When TiSi₂O₆ (C2) is calculated with r²SCAN, the calculated density is 2.574 g/cm3, the average nearest-neighbor distance is 1.640 Å, the cell length a is 9.327 Å, the lattice parameter b is 4.911 Å, the unit-cell edge length c is 5.637 Å and the conventional unit-cell parameter β is 91.09 degrees.
We ran r²SCAN on Ru2Nb3N5 (R-3m) and found that its calculated density is 8.846 g/cm3, its average nearest-neighbor distance is 2.149 Å, its cell length a is 3.193 Å, its unit-cell edge length c is 35.13 Å and its ⟨d⟩ from the Ru site to its 6 NNs is 2.165 Å.
When SZO (P4mm) is calculated with r²SCAN, the calculated density is 5.259 g/cm3, the average nearest-neighbor distance is 2.182 Å, the cell length a is 4.137 Å and the unit-cell edge length c is 4.184 Å. Measurements on SrZrO3 (Pnma) find a density of 5.48 g/cm³.
We ran GGA-PBEsol on spinel magnesium indium oxide (remark: doubtful) and found that its calculated density is 5.898 g/cm3.
We ran GGA-PBEsol on LaPdSb2 (P4/nmm) and found that its calculated density is 8.175 g/cm3, its average nearest-neighbor distance is 2.959 Å, its cell length a is 4.472 Å, its unit-cell edge length c is 9.930 Å and its ⟨d⟩ from the Pd site to its 8 NNs is 2.923 Å.
When germanium tetrabromide (P-43m) (+4.5% isotropic strain within the (001) plane) is calculated with r2SCAN+D3(BJ), the calculated density is 3.377 g/cm3, the average nearest-neighbor distance is 2.282 Å, the shortest bond length from Ge to its first coordination sphere is 2.282 Å, the longest center-to-vertex distance in the Ge coordination polyhedron is 2.282 Å and the (001) out-of-plane strain is -1.047 %.
We ran r²SCAN on ZrHf₃Si₈ (Amm2) and found that its calculated density is 7.221 g/cm3, its average nearest-neighbor distance is 2.556 Å, its cell length a is 7.295 Å, its lattice parameter b is 3.664 Å, its unit-cell edge length c is 14.65 Å and its ⟨d⟩ from the Hf site to its 10 NNs is 2.785 Å.
We ran GGA-PBE on perovskite potassium nickel trifluoride and found that its calculated density is 3.857 g/cm3, its average nearest-neighbor distance is 2.195 Å, its cell length a is 4.054 Å and its ⟨d⟩ from the Ni site to its 6 NNs is 2.027 Å. As measured, KNiF3 (Pm-3m) has a density of 3.986 g/cm³ (cubic perovskite, 298 K, X-ray density) and a = 4.012 Å (cubic perovskite, X-ray diffraction).
We ran r²SCAN on AgCl (P63/mmc) and found that its calculated density is 4.703 g/cm3, its average nearest-neighbor distance is 2.612 Å, its cell length a is 4.523 Å, its unit-cell edge length c is 5.711 Å and its shortest interatomic distance involving Ag is 2.612 Å. Experimentally, AgCl (face centered cubic, Fm-3m) has a density of 5.56 g/cm³.
When tetramanganese nitride (P-43m) is calculated with DFT-LDA, the calculated density is 7.861 g/cm3, the average nearest-neighbor distance is 1.773 Å, the cell length a is 3.669 Å and the average first-shell bond length around the Mn site is 1.773 Å. Experimentally, Mn4N (Pm-3m) has a density of 6.789 g/cm³ (X-ray density).
When LaInSc₂O₆ (R32) is calculated with GGA-PBEsol, the calculated density is 5.753 g/cm3, the average nearest-neighbor distance is 2.087 Å, the cell length a is 5.622 Å, the unit-cell edge length c is 13.91 Å and the ⟨d⟩ from the In site to its 3 NNs is 2.086 Å.
We ran rev-vdW-DF2 on In₂PCl (P-6m2) and found that its calculated density is 3.558 g/cm3, its average nearest-neighbor distance is 2.666 Å, its cell length a is 4.180 Å, its unit-cell edge length c is 18.26 Å and its ⟨d⟩ from the In site to its 3 NNs is 2.666 Å.
When PtIrGeSi (Pmn21) is calculated with GGA-PBE, the calculated density is 12.99 g/cm3, the average nearest-neighbor distance is 2.456 Å, the cell length a is 3.636 Å, the lattice parameter b is 5.562 Å, the unit-cell edge length c is 6.168 Å and the ⟨d⟩ from the Ir site to its 10 NNs is 2.708 Å.
We ran r²SCAN on antifluorite potassium hexabromorhenate (Fm-3m) (+2.4% isotropic strain within the (001) plane) (remark: not the ground state) and found that its calculated density is 4.237 g/cm3, its average nearest-neighbor distance is 2.782 Å, its shortest bond length from Br to its first coordination sphere is 2.514 Å, its longest center-to-vertex distance in the Br coordination polyhedron is 2.527 Å and its (001) out-of-plane strain is -2.613 %. Experiment gives unstrained K2ReBr6 (J1_1 type, Fm-3m) a density of 4.4 g/cm³ (X-ray density).
We ran GGA-PBEsol on W₃MoS₁₂ (P4/mmm) and found that its calculated density is 4.300 g/cm3, its average nearest-neighbor distance is 2.315 Å, its cell length a is 9.267 Å, its unit-cell edge length c is 4.642 Å and its ⟨d⟩ from the S site to its 2 NNs is 2.318 Å.
We ran GGA-PBE on Ga₂AlAs₃ (Imm2) and found that its calculated density is 4.580 g/cm3, its average nearest-neighbor distance is 2.482 Å, its cell length a is 4.064 Å, its lattice parameter b is 12.18 Å, its unit-cell edge length c is 5.733 Å and its ⟨d⟩ from the As site to its 4 NNs is 2.485 Å.
We ran GGA-PBE on RuNbC₂ (P-6m2) (under an applied pressure of 6 GPa) and found that its calculated density is 7.510 g/cm3, its average nearest-neighbor distance is 2.070 Å and its ⟨d⟩ from the C site to its 4 NNs is 2.094 Å.
We ran GGA-PBEsol on Pb₂HfRuO₆ (Fm-3m) and found that its calculated density is 10.16 g/cm3, its average nearest-neighbor distance is 2.146 Å, its cell length a is 8.024 Å and its ⟨d⟩ from the Ru site to its 6 NNs is 1.963 Å.
When ZrHf₃O₈ (C222) is calculated with GGA-PBE, the calculated density is 7.326 g/cm3, the average nearest-neighbor distance is 2.068 Å, the cell length a is 5.674 Å, the lattice parameter b is 10.63 Å, the unit-cell edge length c is 5.674 Å and the ⟨d⟩ from the Hf site to its 6 NNs is 2.091 Å.
When RuRh (P2/m) is calculated with GGA-PBE, the calculated density is 12.15 g/cm3, the average nearest-neighbor distance is 2.679 Å, the cell length a is 4.689 Å, the lattice parameter b is 2.695 Å, the unit-cell edge length c is 6.620 Å and the conventional unit-cell parameter β is 90.11 degrees.
We ran GGA-PBEsol on HfRu₂N₃ (P-3m1) and found that its calculated density is 11.69 g/cm3, its average nearest-neighbor distance is 2.140 Å, its cell length a is 3.237 Å, its unit-cell edge length c is 6.615 Å and its ⟨d⟩ from the Ru site to its 6 NNs is 2.138 Å.
When Ge₂TeSe (P4/mmm) is calculated with rev-vdW-DF2, the calculated density is 5.906 g/cm3, the average nearest-neighbor distance is 2.913 Å, the cell length a is 4.120 Å, the unit-cell edge length c is 5.826 Å and the ⟨d⟩ from the Ge site to its 6 NNs is 2.913 Å.
We ran GGA-PBE on PdSn₄ (Ccce) and found that its calculated density is 7.748 g/cm3, its average nearest-neighbor distance is 2.826 Å, its cell length a is 6.540 Å, its lattice parameter b is 11.67 Å, its unit-cell edge length c is 6.530 Å and its ⟨d⟩ from the Pd site to its 8 NNs is 2.833 Å. In experiments on it, a = 6.441 Å (298 K, Bond X-ray diffractometry, on the paper's own axes).
When ST12 germanium is calculated with GGA-PBEsol, the calculated density is 5.878 g/cm3, the average nearest-neighbor distance is 2.490 Å, the cell length a is 5.930 Å, the unit-cell edge length c is 7.002 Å and the shortest interatomic distance involving Ge is 2.490 Å. In the lab, it shows a density of 5880 kg/m³ (γ, tP12, metastable, decompressed from high pressure) and a = 5.93, c = 6.98 Å (γ, tP12, metastable, decompressed from β-Ge).
We ran GGA-PBE on Pb₃Si (P6₃mc) and found that its calculated density is 7.271 g/cm3, its average nearest-neighbor distance is 2.791 Å, its cell length a is 4.631 Å, its unit-cell edge length c is 15.98 Å and its ⟨d⟩ from the Pb site to its 4 NNs is 2.943 Å.
When InAuPdSn (P3m1) is calculated with GGA-PBEsol, the calculated density is 10.72 g/cm3, the average nearest-neighbor distance is 2.734 Å, the cell length a is 4.186 Å and the ⟨d⟩ from the Pd site to its 8 NNs is 2.738 Å.
We ran GGA-PBEsol on Ga₅Al₃N₈ (P1) and found that its calculated density is 5.099 g/cm3, its average nearest-neighbor distance is 1.909 Å, its cell length a is 6.012 Å, its lattice parameter b is 6.012 Å and its unit-cell edge length c is 6.307 Å.
When Sc5Al3N8 (P2/m) (Pm order with 46% unlike pairs) is calculated with GGA-PBE, the calculated density is 4.163 g/cm3, the average nearest-neighbor distance is 2.151 Å, the cell length a is 5.344 Å, the lattice parameter b is 3.090 Å, the unit-cell edge length c is 10.23 Å and the conventional unit-cell parameter β is 99.50 degrees.
We ran GGA-PBEsol on Nb₄C₃N (Pm-3m) and found that its calculated density is 8.048 g/cm3, its average nearest-neighbor distance is 2.216 Å, its cell length a is 4.431 Å and its ⟨d⟩ from the Nb site to its 6 NNs is 2.216 Å.
When Sr₂HfSnO₆ (P4/mmm) is calculated with r²SCAN, the calculated density is 6.916 g/cm3, the average nearest-neighbor distance is 2.205 Å, the cell length a is 4.095 Å, the unit-cell edge length c is 8.140 Å and the ⟨d⟩ from the Hf site to its 6 NNs is 2.047 Å.
When Hf4S4SeTe3 (R3m) is calculated with GGA-PBEsol, the calculated density is 6.995 g/cm3, the average nearest-neighbor distance is 2.619 Å, the cell length a is 7.561 Å, the unit-cell edge length c is 18.76 Å and the average first-shell bond length around the Hf site is 2.646 Å.
When ScGa2AlSe6 (Cm) (at 3 GPa) is calculated with GGA-PBE, the calculated density is 4.875 g/cm3, the average nearest-neighbor distance is 2.426 Å and the average first-shell bond length around the Se site is 2.575 Å.